Simulation summary

| Formula | Space group | Case | Functional | Remark | Result | expt. |
|---|---|---|---|---|---|---|
| ordered Sn$_{0.5}$Ge$_{1.5}$Hf | I$\bar{4}$m2 | - | PBE | - | V/N 29 Å^3/atom | - |
| ordered Hf$_{0.5}$Ti$_{0.5}$Si$_{0.75}$Ge$_{0.25}$ | Pm | - | PBE | - | shortest center-to-vertex distance in the Ge coordination polyhedron 2.562 Å; first-shell Ge bond distance (max.) 2.898 Å | - |
| RuO2 | P42/mnm | - | MACE-MPA-0 (machine-learned potential) | - | V/N 11 Å^3/atom | volume 10.46 Å³/atom (diffraction) |
| Ge1 Se1 | - | 2D sheet | r2SCAN+rVV10 | - | ionization energy 4.7 eV | - |
| Co3 Pd1 | R$\bar{3}$m | biaxially strained by -1.5% in the (0001) plane | PBE | - | magnetic moment 1.3 Bohr magnetons per atom | - |
| Ba1 Li4 Mg1 Si2 | Pmm2 | biaxially strained by -3.6% in the (100) plane | LDA | doubtful: the average over energy may be far from the value at the Fermi level itself, and can even change the other way | electronic DOS in a window of about ±0.2 eV centered on the Fermi energy 0.181 states/eV per atom | - |
| Al1 B5 N6 | Amm2 | P = 2 GPa | rev-vdW-DF2 | - | V/N 9 Å^3/atom | - |
| Al1 As1 Ga1 N1 | R3m | - | LDA | - | formation energy per atom -0.4 eV atom⁻¹ | - |
| As2 In6 P1 Sb3 | Cm | biaxially strained by +0.5% in the (100) plane | r2SCAN | - | cell length a 5.857 Å; b-axis length 5.890 Å; c-axis length 18.38 Å; D$_{calc}$ 6.470 g cm⁻³; mean nearest-neighbour distance 2.782 Å; shortest center-to-vertex distance in the In coordination polyhedron 2.647 Å | - |
| ordered Si$_{2.5}$Ge$_{0.5}$C$_{2}$ | Imm2 | uniaxial strain ε = -1% along [010] | r2SCAN | - | first-shell Si bond distance (max.) 1.933 Å; mean ε$_{trans}$ 0.227 % | - |
| Mn3FeSi4 | R3 | +3% shear strain between [0001] and [11-20] | revPBE | - | calculated E$_{gap}$ 0.0 eV | - |
| Nb1 O4 W1 | Cmmm | - | PBEsol | - | first-shell W bond distance (max.) 2.034 Å | - |
| trigonal IrTe$_{2}$ | - | - | PBE | - | electronic DOS in a window of about ±0.2 eV centered on the Fermi energy 0.613 states/eV per atom; average electron speed at the Fermi level 5.313 10⁵ m/s | - |
| Co1 Si1 V1 | F$\bar{4}$3m | - | PBE | without LO-TO splitting | top zone-centre optical mode 358 cm^-1 | - |
| Hf1 Nb1 O8 Ti2 | P422 | biaxially strained by -1.6% in the (100) plane | PBEsol | - | c-axis length 4.761 Å | - |
| rhombohedral GeTe | - | biaxially strained by +1.6% in the (0001) plane | PBEsol | - | calculated E$_{gap}$ 0.5 eV | unstrained GeTe (R3m): optical gap 0.5 eV |